DFT results

[r2SCAN] monoclinic K2Zn3H8 (space group Pc): atomic volume = 14.5 Å³ per atom
[r2SCAN] Zr2Ta2SnC3Sb (space group P3m1): atomic volume = 16.4 Å³ per atom
[r2SCAN] Bi2Te3O12 (space group C2/c): atomic volume = 13.5 Å³ per atom
[r²SCAN+D4] monoclinic CuRhTe4 (space group P2/m): atomic volume = 25.0 Å³ per atom
[HSE06+D3] beta-PbO (space group Pbcm): atomic volume = 18.5 Å³ per atom; vs experimental value: volume 19.30 Å³/atom (diffraction)
[r2SCAN] Al2GeC (space group P63/mmc): atomic volume = 13.1 Å³ per atom
[r2SCAN] GaHfTaN4 (space group Imma): atomic volume = 12.1 Å³ per atom
[HSE06] hexagonal Zn2FeInO5 (space group P63/mmc): atomic volume = 11.9 Å³ per atom
[rev-vdW-DF2] CsAgS (space group P4/nmm): atomic volume = 27.3 Å³ per atom
[r2SCAN] monoclinic BaMo3(OH)S3 (space group P21/m): atomic volume = 19.3 Å³ per atom
[r2SCAN] orthorhombic Hf3AlBiN2 (space group Pmma): atomic volume = 16.3 Å³ per atom
[r²SCAN+rVV10] TlIn2F7 (space group Imm2): atomic volume = 14.7 Å³ per atom
[r2SCAN] tetragonal BaGdNi4Si4 (space group P4/mmm): atomic volume = 17.1 Å³ per atom
[r²SCAN+rVV10] rhombohedral MgSi4C4O (space group R3m): atomic volume = 10.2 Å³ per atom
[PBEsol] Zr2Ti3N6 (space group C2/m): atomic volume = 11.0 Å³ per atom
[HSEsol] monoclinic AgIn23Sb8S48 (space group Pm): atomic volume = 22.9 Å³ per atom